* CsRbScInO4 (P2/m), using the CsRbTlInO4 cell parameters: PBEsol calculated band gap 2.25 eV
* Hf4PbSiAs6 (I-42m): PBEsol density 10.18 g/cm³, nearest-neighbor distance averaged over all atoms 2.726 Å, lattice parameter a 5.303 Å, cell parameter along the c axis 16.23 Å, mean distance between the silicon site and the 8 closest atoms 2.751 Å
* tetragonal Cu2CdGeSe4: PBE0 calculated smallest direct gap 1.469 eV; vs lab value: band gap = 1.2 eV (tetragonal stannite, single crystal, 300 K, optical absorption)
* MgTe (R-3m), (0001) in-plane biaxial strain of +1%: rev-vdW-DF2 lowest optical-branch frequency at the BZ center (negative for an imaginary mode) 59.29 cm-1
* D022 TaAl3 (I4/mmm), (001) in-plane biaxial strain of -1%: PBEsol lowest optical-branch frequency at the BZ center (negative for an imaginary mode) 163.7 cm-1
* NbSe2 (C2/m): SCAN calculated band gap 0.00 eV; vs lab value: NbSe2 (2H, P63/mmc): band gap = 0 eV (a metal, no gap)
* HfMoGe (Pnma): r2SCAN electronic density of states near the Fermi level (within about 0.4 eV) 0.416 states/eV per atom
* LiO2Cl (Cmcm): PBEsol (remark: without LO-TO splitting) highest phonon wavenumber at q = 0 (without LO–TO splitting) 837 cm-1